According to GW (G0W0 from PBE), InAlN2 in P3m1 (-1.6% biaxial strain in the (0001) plane) has a theoretical energy band gap of 1.81 eV. Experimentally, Al0.5In0.5N (alloy, wurtzite, P63mc) has an optical gap of 2.56 eV (film, sputtered on sapphire, degenerate n-type 10^20-10^21 cm-3, Burstein-Moss shifted). According to HSE, InAlO3 in R3m has a theoretical energy band gap of 3.94 eV. At the PBE0@PBE level, BN in P-6m2 (-1.5% biaxial strain in the (0001) plane) shows a theoretical energy band gap of 6.45 eV. Experimentally, unstrained BN (P-6m2) has an optical gap of 6.04 eV (deep-UV cryogenic micro-photoluminescence of the exciton). According to HSE, Ba2CuO2Cl in R-3m (+1.5% uniaxial strain along [0001], other dimensions held) has a theoretical energy band gap of 3.97 eV. According to GGA-PBEsol, GaScN2 in P3m1 (on the lattice of GaAlN2) has a theoretical energy band gap of 3.10 eV. According to GGA-PBEsol, L12 VIr3 has a theoretical energy band gap of 0.00 eV. At the WC level, CdZn in Fd-3m shows a theoretical energy band gap of 0.00 eV. According to GW (G0W0 from PBE), tetragonal PtS (-2% biaxial strain in the (001) plane) has a theoretical energy band gap of 1.08 eV. When unstrained PtS (P42/mmc) is measured, the optical gap is 0.8 eV (300 K, direct). At the TPSS level, SnSi3 in R3m shows a theoretical energy band gap of 0.18 eV. According to GGA-PBE, PdTe2 in P-3m1 (+1.2% biaxial strain in the (0001) plane) has a theoretical energy band gap of 0.00 eV. As measured, unstrained PdTe2 (P-3m1) has a band gap of 0 eV (a metal, no gap). According to GGA-PBEsol, W3Ru in Pm-3m (on the lattice of W3Ni) has a theoretical energy band gap of 0.00 eV. At the HSE06@PBE level, rutile SnO2 (at 4 GPa) shows a theoretical energy band gap of 2.96 eV. In the lab, SnO2 (P42/mnm) at ambient pressure shows a band gap of 3.5 eV (approximate).